CdGeGa2O5 in P3m1 by r2SCAN+rVV10 => cell volume per atom 11.6 Å³ per atom
LiGaS2 in P-4m2 by GGA-PBEsol => cell volume per atom 19.8 Å³ per atom [experiment: LiGaS2 (Pna21): volume 20.01 Å³/atom (diffraction)]
NpPt in Cmcm, +1% biaxial strain in the (001) plane by r²SCAN => cell volume per atom 23.4 Å³ per atom
Cu2MnGeS4 in I-42m, +1% biaxial strain in the (001) plane by rVV10 => cell volume per atom 19.8 Å³ per atom
Ca4MgTe5 in R-3m, at 6 GPa by HSE => cell volume per atom 27.8 Å³ per atom
Sb2O3 in R-3c by GGA-PBEsol => cell volume per atom 15.0 Å³ per atom [experiment: Sb2O3 (Fd-3m): volume 17.17 Å³/atom (diffraction)]
Hf4NbC4 in I4/m, -3% biaxial strain in the (001) plane by GGA-PBEsol => cell volume per atom 12.7 Å³ per atom
AlBiO3 in C2/m, +2% biaxial strain in the (001) plane by r²SCAN => cell volume per atom 12.4 Å³ per atom
LuTaN2O in P4mm, at 10 GPa by MACE-MPA-0 (machine-learned potential) => cell volume per atom 12.9 Å³ per atom
weberite-type La3NbO7 in Pnma, -1.2% biaxial strain in the (100) plane by r²SCAN => cell volume per atom 14.9 Å³ per atom [experiment: unstrained La3NbO7 (Pnma): volume 14.94 Å³/atom (diffraction)]
Zr6AlSnC2 in Fm-3m by r²SCAN => cell volume per atom 18.7 Å³ per atom
Pb2SnZnTe4 in P4/mmm, at 2 GPa by GGA-PBEsol => cell volume per atom 29.1 Å³ per atom
C5H6N2Se4 in P-1, at 6 GPa by r2SCAN+D3(BJ) => cell volume per atom 10.6 Å³ per atom
chalcopyrite CuBSe2 by AM05 => cell volume per atom 16.6 Å³ per atom
Zr3Ni4Si3Ge in Imm2, -1% biaxial strain in the (001) plane by r²SCAN => cell volume per atom 14.2 Å³ per atom
Co2Pt5Ge3Si5 in R3m by PET-OMat-S (machine-learned potential) => cell volume per atom 16.5 Å³ per atom
TaNb3Ni8Cu4 in Fmm2, at 2.5 GPa by r²SCAN => cell volume per atom 12.2 Å³ per atom
WRu4Al3 in I4/mmm by GGA-PBEsol => cell volume per atom 13.5 Å³ per atom
MnFeSe2 in P-4m2, +1.5% uniaxial strain along [001] by rev-vdW-DF2 => cell volume per atom 18.3 Å³ per atom
Y2Pt in Pnma by r²SCAN => cell volume per atom 25.2 Å³ per atom
ZrHfCu in P4/mmm by r²SCAN => cell volume per atom 18.9 Å³ per atom
Pb8S5SeTe2 in P2/m, +1.5% uniaxial strain along [001] by PET-MAD-S 1.6 (machine-learned potential) => cell volume per atom 29.3 Å³ per atom
NaCdI3 in R-3, +2% biaxial strain in the (0001) plane by r²SCAN => cell volume per atom 37.4 Å³ per atom
SrCaSnPbTe4 in P2/m by GGA-PBEsol => cell volume per atom 33.3 Å³ per atom
Mn5Fe2Ni3 in P4/mmm by GGA-PBEsol => cell volume per atom 11.3 Å³ per atom
AuCu5Sn2 in Pmm2 by SevenNet-l3i5 (machine-learned potential) => cell volume per atom 15.4 Å³ per atom
WVS4 in Cm by r2SCAN+D3(BJ) => cell volume per atom 17.4 Å³ per atom
La2Au6Tl in P-3m1 by HSE => cell volume per atom 23.1 Å³ per atom
HgCd3Se2Te2 in P3m1 by GGA-PBEsol => cell volume per atom 31.3 Å³ per atom
Cd3HfRh8 in P3m1 by MACE-MPA-0 (machine-learned potential) => cell volume per atom 16.3 Å³ per atom
Ta4PtCu3Al4 in Amm2, at 10 GPa by GGA-PBEsol => cell volume per atom 13.9 Å³ per atom
RuNi4Al5 in P4/mmm, +1.5% uniaxial strain along [001] by GGA-PBEsol => cell volume per atom 12.1 Å³ per atom